Simulation summary

Compound, Symmetry, Case, Theory, Remark, Result, experimental value
2H-NbSe2, P63/mmc, "Ti substituting for Nb, 1 in 8", r2SCAN+rVV10, doubtful, spin polarisation near the Fermi level -35.03 %; net spin moment of the cell 0.657 μB; largest spin moment on one atom 0.650 μB, -
Co3Pt2Al, -, "slab cut parallel to the (110) plane, film thickness ca. 8 Å, Miller indices {110} in the underlying tetragonal lattice, Mn substitution at the outermost Al positions", SOGGA, -, spin polarisation near the Fermi level -57.60 %; largest spin moment on one atom 3.264 μB, -
NiCu3Al(11-20) surface, #160, 9.1 Å thin film, r²SCAN, doubtful, spin polarisation near the Fermi level -25.18 %, -
Fe3C, #62, -, GGA-PBEsol, -, spin polarisation near the Fermi level -3.24 %; largest spin moment on one atom 1.824 μB, -
Mg2MnAu9, #123, -, HISS, -, spin polarisation near the Fermi level -6.93 %; largest spin moment on one atom 4.686 μB, -
V5S8, C2/m, -, HSE06, -, spin polarisation near the Fermi level 68.17 %; largest spin moment on one atom 2.005 μB, "ordered moment 1.5 μB (for V, neutron diffraction)"
Y6CuBi2, P31m, "neutral Bi interstitial, 27-atom cell", r²SCAN, -, spin polarisation near the Fermi level -9.41 %, -
Cr8N, #136, "neutral Cr vacancy defect (14-fold site), 36-atom host supercell", r2SCAN+rVV10, doubtful, spin polarisation near the Fermi level -12.49 %; net spin moment of the cell 3.522 μB; largest spin moment on one atom 2.266 μB, -
MnFePt2Ni12, #123, "neutral Ni vacancy defect (next to 2 Fe, 8 Ni and 2 Pt), 32-atom host supercell", r²SCAN, "doubtful: the average over energy may be far from the value at the Fermi level itself, and can even change the other way", spin polarisation near the Fermi level -62.98 %, -
Ti2Pd2In, -, "slab cut parallel to the (100) plane, film thickness ~11 Å, plane indexed on the ordered lattice, Cu replacing the outermost Pd atoms", r²SCAN, -, spin polarisation near the Fermi level 13.60 %; largest spin moment on one atom 1.173 μB, -
D03 Fe3Ge, -, "Cr replacing Fe (next to 8 Fe), site fraction 1/24", r²SCAN, doubtful: two programs disagree under PBEsol, spin polarisation near the Fermi level -47.01 %; net spin moment of the cell 55.1 μB, -
PtCo3Rh2Al6, #38, -, r²SCAN, doubtful, spin polarisation near the Fermi level 43.15 %, -
Sc4AgCu, P4/mmm, -, r²SCAN, -, spin polarisation near the Fermi level 9.64 %; largest spin moment on one atom 0.483 μB, -
MnPd12Au3, #123, -, r²SCAN, doubtful, spin polarisation near the Fermi level -11.97 %, -
CsCl-type VRu, -, "Lu replacing vanadium, Lu doping level: 12.5%", GGA-PBEsol, doubtful, spin polarisation near the Fermi level 25.61 %; net spin moment of the cell 3.947 μB; largest spin moment on one atom 0.743 μB, -
D03 Fe3Ga, -, "Pt replacing Fe (next to 4 Fe and 4 Ga), site fraction 1/24", r2SCAN+rVV10, -, spin polarisation near the Fermi level -50.21 %; net spin moment of the cell 58.37 μB; largest spin moment on one atom 2.788 μB, -
Ni3In, P63/mmc, "Rh substituting for In, 1 in 6", r²SCAN, "doubtful: the average over energy may be far from the value at the Fermi level itself, and can even change the other way", spin polarisation near the Fermi level -46.20 %, -
CoNi2Zn(100) surface, #139, 7.1 Å thin film, LDA, doubtful, spin polarisation near the Fermi level -75.33 %, -
UCu2P2, P-3m1, "(11-20) surface, 7.7 Å film", GGA-PBEsol, -, spin polarisation near the Fermi level 98.54 %, -
CrRu2Sn, #166, "vanadium replacing Cr, site fraction 1/8", GGA-PBEsol, -, spin polarisation near the Fermi level 10.96 %; net spin moment of the cell 2.323 μB; largest spin moment on one atom 2.419 μB, -
RuNi2Cu, R3m, "(11-20) surface, 3.8 Å film", BLYP, -, spin polarisation near the Fermi level -45.35 %; largest spin moment on one atom 0.659 μB, -
Nb2IrCo3, #194, "neutral Co vacancy defect, 36-atom host supercell", r²SCAN, -, spin polarisation near the Fermi level -7.84 %; largest spin moment on one atom 1.780 μB, -
Fe4Co3, R-3m, "(0001) surface, 5.7 Å film", HSEsol, doubtful, spin polarisation near the Fermi level -20.71 %, -
MnCo2Si, #123, "neutral Mn vacancy defect, 32-atom host supercell", r²SCAN, "doubtful: the average over energy may be far from the value at the Fermi level itself, and can even change the other way", spin polarisation near the Fermi level 39.23 %, -
MnFe2CoNi2(110) surface, #99, 6.9 Å thin film, GGA-PBEsol, -, spin polarisation near the Fermi level -34.75 %; largest spin moment on one atom 3.738 μB, -
AuCu3, #194, "Co replacing Cu, site fraction 1/18", HSE06, -, spin polarisation near the Fermi level -0.67 %; largest spin moment on one atom 2.059 μB, -
α-Sn, #227, "Mo substitutional, site fraction 1/32", AM05, doubtful, spin polarisation near the Fermi level -5.54 %, -
Heusler NbCo2Al, -, -, HSE06, "doubtful: the average over energy may be far from the value at the Fermi level itself, and can even change the other way", spin polarisation near the Fermi level 17.51 %, -
Mo3RuFe8, #156, "neutral Mo vacancy defect (next to 12 Fe, 1 Mo and 3 Ru), 36-atom host supercell", GGA-PBEsol, "doubtful: the cells may be in different spin or electronic states, so their differences needn't come from the stated change", spin polarisation near the Fermi level 3.24 %; net spin moment of the cell 16.25 μB; largest spin moment on one atom 1.369 μB, -
HfTa2Mn3(110) surface, #123, 8.6 Å thin film, GGA-PBEsol, -, spin polarisation near the Fermi level -33.78 %; largest spin moment on one atom 1.690 μB, -
Co2ZnAl3(110) surface, #123, 6.1 Å thin film, GGA-PBEsol, doubtful, spin polarisation near the Fermi level -19.40 %, -
Mg13Mn(110) surface, #12, 14.2 Å thin film, LDA, not the ground state; doubtful, spin polarisation near the Fermi level -19.03 %, -